triclinic C6H4BrNO2 (space group P1), at 2 GPa by r²SCAN+D3(BJ) → average volume per atom 10.3 Å³/atom
monoclinic LiRbH2Br2Cl2 (space group C2), +2.4% uniaxial strain along [010] by HSE06 → average volume per atom 27.3 Å³/atom
Re2MoTe6 (space group C2/m) by r²SCAN+rVV10 → average volume per atom 25.1 Å³/atom
orthorhombic Ni6NbTi5 (space group Immm) by r²SCAN+rVV10 → average volume per atom 13.3 Å³/atom
hexagonal GaYCO (space group P63mc) by SevenNet-l3i5 (machine-learned potential) → average volume per atom 13.9 Å³/atom
orthorhombic Sn3Ge4Si3 (space group Imm2) by GFN1-xTB (tight binding) → average volume per atom 26.0 Å³/atom
rhombohedral Cu2Pt3 (space group R-3m) by r²SCAN → average volume per atom 14.0 Å³/atom
3R-TaSe2 (space group R3m) by LDA → average volume per atom 20.8 Å³/atom; vs experiment: TaSe2 (P63/mmc): volume = 21.67 Å³/atom (diffraction)
tetragonal CuThPO (space group P4/nmm), -2% biaxial strain in the (110) plane by GAM → average volume per atom 15.2 Å³/atom
rhombohedral AlY8Sb3Te4 (space group R-3m) by MACE-MPA-0 (machine-learned potential) → average volume per atom 29.6 Å³/atom
MgS (space group P63mc) by GGA-PBEsol → average volume per atom 22.5 Å³/atom; vs experiment: MgS (Fm-3m): volume = 17.61 Å³/atom (diffraction)
tetragonal Pd5Ti3 (space group P4/mmm) by r²SCAN → average volume per atom 15.4 Å³/atom